First-principles data

Si: the Si(001) surface with 1 Cl and 2 Ge added, structure c32b8b
functional: DFT (r2SCAN)
energy from the start: -1.19 eV

PbSbO3Cl (R-3)
functional: r²SCAN with spin-orbit coupling
spin splitting at the valence edge in r2SCAN: 0.000 meV
Rashba coefficient of the valence edge in r2SCAN: 0.00 eV Å
spin splitting at the conduction edge in r2SCAN: 0.000 meV
Rashba coefficient of the conduction edge in r2SCAN: 0.00 eV Å
valley splitting of the valence edge in r2SCAN: 0.000 meV

Ra₂ScAlO₅ (Imma)
functional: DFT (r2SCAN)
volume: 15.6 Å³ per atom

H|Si2Ge1|H at −1.5% strain with 8×10¹² holes per cm²
functional: our DFT code (LDA, rigid bands)
Stark shift of the gap: -87 meV

LiBiO₂ (P3̄m1)
functional: hybrid DFT (HSE06)
theoretical least direct gap: 3.15 eV

Ru₃Ge-covered Ru(0001) subjected to −2% strain at T = 100 °C
functional: RPBE energies in a Boltzmann average over cells with 0 to 3 CO
CO coverage: 0.50 ML

ordered W₀.₅Mo₀.₅O₃ (P1̄)
functional: hybrid DFT (HSE06)
theoretical band gap: 3.13 eV

HfGeTe (P4/nmm), face: (0 0 1)
functional: DFT (r2SCAN)
share of the equilibrium shape on its main form of face: 84 %
flatness of the equilibrium shape: 11.83
elongation of the equilibrium shape: 1
share of the equilibrium shape on {001}: 84 %

chalcopyrite AgAlTe₂
functional: hybrid DFT (HSE06)
theoretical least direct gap: 2.12 eV
experimental value: band gap = 2.27 eV (chalcopyrite, direct)

lone Zr in HfO2, 2 nm on 1.4 nm of SiO2
functional: HSE06 trap levels in a multiphonon trap-assisted tunnelling and Tsu-Esaki device model
log10 of the gate leakage in A/cm²: -3.35

NaAsSeS (Cc)
functional: the study of doping limits (r²SCAN+rVV10, against HSE06's band edges)
n-type doping limit below the conduction-band bottom: -0.41 eV
p-type doping limit above the valence-band top: -0.16 eV

DyPdTl (P6̄2m)
functional: DFT (r2SCAN)
volume: 21.9 Å³ per atom
experimental value: volume = 21.39 Å³/atom (diffraction)

BP:Be ([Be] = 10^18.87 cm⁻³, growth temperature 1100 °C, anion share 0.4)
functional: VASP (PBEsol with hybrid band edges)
log10 of the holes per cm³: 18.60
acceptor level: 0.0792 eV
log10 of the compensating charge per cm³: 14.1
supersaturation: -0.0826 eV

PtGe₂ (Pnnm)
functional: r²SCAN+rVV10
net moment: 0.00 μB per atom

Cs3YAsO3(AsO4) (P3m1)
functional: DFT (r2SCAN)
net moment: 0.00 μB per atom

TlBiTe₂ (R3̄m), (101̄7) surface
functional: DFT (r2SCAN)
surface energy: 0.22 J/m²

CrVO₅ (Pmn2₁)
functional: r²SCAN+U
density: 3.34 g/cm³

CaTbAl4 (R-3m)
functional: BEEF-vdW
remark: 4f moments left out
net moment: 0.00 μB per atom

LiBaPtGe (P21/m)
functional: DFT (PBE)
energy of formation: -0.61 eV per atom

Sr₂Ti₂As₂H₃ (I4/mmm), (001) surface
functional: r²SCAN+rVV10
surface energy: 1.13 J/m²

ZrP₂S₆ (P4₂/m)
functional: vdW-DF3-opt2
density: 2.72 g/cm³
energy above competing phases: -1 meV/atom

Cs₃InI₄ (R3m)
functional: r²SCAN+rVV10
volume: 45.3 Å³ per atom

Cs₂Zn₅O₆ (F222)
functional: r²SCAN+rVV10
volume: 18.1 Å³ per atom

LaCuGaGe₂ (I4mm)
functional: DFT (LDA)
volume: 18.4 Å³ per atom

Cs₃GaI₄ (R3m), without spin polarization
functional: r²SCAN+rVV10
energy of formation: -1.39 eV per atom

CsRu₂S₂ (I4/mmm)
functional: DFT (PBE)
energy of formation: -0.59 eV per atom

Y₃In₅ (Cmcm)
functional: DFT (PBE)
density: 6.68 g/cm³
energy above competing phases: -22 meV/atom
cohesive energy: 3.52 eV/atom
states at Fermi level: 0.54 per eV per atom

BaSr(CO3)2 (P21/m)
functional: DD-r²SCANH with spin-orbit coupling
excess of the least direct gap over the band gap by DD-r2SCANH: 0.02 eV

TiVRe₂ (Fm3̄m), (331) surface
functional: r²SCAN+rVV10
surface energy: 3.85 J/m²

beryllium-doped GaAs containing 25 mol% AlAs, with a dopant concentration of 10^18.6 cm⁻³, after growth in 10^−1 bar of hydrogen at 850 °C and anion share 0.65 followed by annealing at 400 °C
functional: VASP (PBEsol with hybrid band edges)
log10 of the holes per cm³: 18.53
acceptor level: 0.0324 eV
supersaturation: -0.623 eV

BaPd₂P₂ (P4/mmm), (001) surface
functional: DFT (r2SCAN)
work function: 1.43 eV

KIr₂B₂ (I4/mmm)
functional: r²SCAN+rVV10
net moment: 0.00 μB per atom